Benchmark for EuBe13 (Fm-3c)

Debye temperature
- calculated, r²SCAN: 941 K
- experiment: 835 K (roughly, from the low-temperature heat capacity, on a single crystal)

Band gap
- calculated, r²SCAN: 0.00 eV
- experiment: 0 eV (a metal, no gap)

Density
- calculated, r²SCAN: 3.28 g/cm³
- experiment: 3.282 g/cm³ (X-ray density)